Computed values

- tetragonal LiCoNbO₄ in No. 91, ion: Li, by: vacancy, directions: 1: a learned potential (on structures that it relaxed and DFT didn't) ML-potential V_Li hopping barrier E_mig for the easiest percolating pathway 0.10 eV
- tetragonal KLi₃S₂ in No. 129: r2SCAN+rVV10 formation enthalpy -1.47 eV atom⁻¹
- cubic YGe₃ in No. 221: r²SCAN theoretical bandgap energy 0.00 eV
- Te8IBr in P1: optB86b-vdW V/N 36.0 Å^3/atom
- KCu4S3 in P4/mmm: GGA-PBE V/N 17.8 Å^3/atom
- trigonal MnCuSb₆Te₂ in No. 164: GGA-PBE mass density 5.88 g/cc, ΔE vs. competing phases 32 meV per atom, crystal binding energy relative to isolated atoms 2.87 eV atom⁻¹, total DOS at the Fermi energy 0.29 per eV per atom
- Ca4Y2Th2Te11 in P-3m1, species: O2: r2SCAN+rVV10 exothermicity of the O₂ uptake reaction 9.65 eV per molecule, gravimetric O₂ uptake in the first step 0.7 %
- orthorhombic Ba₄O(IO₆)(OH) in No. 38: r2SCAN+rVV10 V/N 16.4 Å^3/atom
- AgNi2F6 in P21/c: r²SCAN mass density 5.18 g/cc, ΔE vs. competing phases 32 meV per atom, crystal binding energy relative to isolated atoms 3.85 eV atom⁻¹
- orthorhombic UPt₂ in No. 63: GGA-PBE formation enthalpy -0.72 eV atom⁻¹
- monoclinic KTl₂InF₆ in No. 14: r²SCAN formation enthalpy -2.54 eV atom⁻¹
- rhombohedral Rb₃I₂ in No. 166: optB86b-vdW V/N 57.6 Å^3/atom
- tetragonal SrLa₄Bi₄Te in No. 139: r²SCAN formation enthalpy -1.44 eV atom⁻¹
- tetragonal Rb₂ZnFeO₄ in No. 82: GGA-PBE theoretical minimum vertical gap between the valence and conduction bands 0.70 eV
- MgMn2GeN in P4/mmm: r²SCAN magnetic moment 0.00 μB per atom
- NaMnTiF6 in P321: r²SCAN mass density 3.43 g/cc, ΔE vs. competing phases 16 meV per atom, crystal binding energy relative to isolated atoms 4.85 eV atom⁻¹
- GdCrB4 in Cmmm: r²SCAN mass density 6.98 g/cc, crystal binding energy relative to isolated atoms 6.03 eV atom⁻¹, total DOS at the Fermi energy 0.04 per eV per atom
- LiCaCuF6 in P-31c: r²SCAN V/N 11.9 Å^3/atom
- tetragonal WNiIr₂ in No. 123: r²SCAN highest magnetic moment on any atom 0.24 μB, net magnetization 0.08 T, magnitude of the spin polarization at the Fermi level 25 %, energy change from FM to the most stable non-FM ordering 2 meV per magnetic atom
- orthorhombic SrFe₂O₄ in No. 40: r²SCAN V/N 15.0 Å^3/atom [experimental value: SrFe2O4 (P21/c): volume = 14.32 Å³/atom (diffraction)]
- cubic ZnO (zinc oxide) in No. 216: r2SCAN+rVV10 magnetic moment 0.00 μB per atom [experimental value: ZnO (P63mc): saturation moment per atom = 0.0045 μB (298 K, defect-induced magnetism, 480 nm thick film, maximum versus thickness; bulk is diamagnetic, SQUID magnetometry)]
- CsHg4Cl5 in Immm: r2SCAN+rVV10 V/N 31.2 Å^3/atom
- trigonal MgTi₂SnO₆ in No. 147: r2SCAN+rVV10 shear elastic modulus 42 GPa, E 102 GPa
- Rb3Sb7 in R3m: r2SCAN with spin-orbit coupling r2SCAN+SOC band gap 0.84 eV